Simulation summary

Ga3Mn5 (No. 65), (221) slab by RPBE (remark: relaxed again into space group Amm2) => adsorption energy of H by RPBE -0.77 eV, adsorption energy of OH by RPBE -0.74 eV, adsorption energy of H less that of OH by RPBE -0.03 eV
AlB8Nb2Ta (No. 191), (0001) slab by r2SCAN => work function 4.74 eV
HfSiTe (hafnium silicon telluride) (No. 129) by r²SCAN+rVV10 => volume 22.1 Å³/atom; vs observed: volume 21.84 Å³/atom (diffraction)
I4Li2Sr (No. 65) by HSE06 => calculated band gap 4.67 eV
GaCl2 (Pnna), no spin by r²SCAN+rVV10 => calculated least direct gap 3.86 eV
W2B (tungsten hemiboride) (No. 140), (001) slab by PET-MAD => adsorption energy of whole CO by a learned potential, which relaxed the structures -2.58 eV
calcite-type gallium orthoborate by r2SCAN => calculated least direct gap 5.03 eV, calculated band gap with spin-orbit coupling 5.03 eV
InSnS3 (P-31m), (0001) surface by r²SCAN+rVV10 => ionization energy 6.01 eV
Cu4Si (No. 87), (121) slab by RPBE => adsorption energy of H by RPBE -0.18 eV
Ca2FeN2 (No. 12), V_N^{0} by r2SCAN => change of the net moment by a vacancy 1 μB
N2SiZr3 (No. 194), (10-12) slab by r2SCAN => surface energy 1.71 J/m2
Li2Pt (P6/mmm), neutral Pt vacancy, Pt-rich by r2SCAN => defect formation energy 2.37 eV
WMo2O8 (P-3m1) by r²SCAN+rVV10 => density 5.05 g/cm³, energy above competing phases 135 meV/atom, cohesive energy 6.00 eV/atom, states at Fermi level 0.24 per eV per atom
BRh6Sc2 (No. 225) by r²SCAN+rVV10 => net moment 0.00 μB/atom
Na2MoO4 (disodium molybdate) (No. 227) by r2SCAN => energy of formation -2.26 eV/atom; vs observed: formation enthalpy -1466 kJ/mol (powder, 298.15 K, solution calorimetry in NaOH solution)
AsAuF6O2S (No. 14) by r2SCAN => bulk modulus 8 GPa
CdTe3Zn2 (No. 9), face: (0 1 0), atoms: as cut by a search for surface states (r²SCAN+rVV10) => calculated part of the gap that surface states fill 0.28 eV, calculated reach of filled surface states into the gap 0.00 eV, calculated reach of empty surface states into the gap 0.28 eV
CuGeSc (No. 186) by r2SCAN => energy of formation -0.71 eV/atom
ordered Mg0.25Zn0.75S (No. 215) by r²SCAN+rVV10 => bulk modulus 75 GPa
ordered AgGa0.5Al0.5S2 (No. 82) by r2SCAN => shear modulus 20 GPa, Young's modulus 55 GPa
Cu3Ag (P4/nmm) by BEEF-vdW => net moment 0.00 μB/atom
Sc2(CN2)3 (scandium carbodiimide) (No. 167) by DD-r²SCANH => calculated band gap 5.54 eV
Ca2NbO4 (No. 55), (101) slab by r2SCAN => surface energy 0.96 J/m2
CCr2Rh4 (No. 164) by r2SCAN => bulk modulus 250 GPa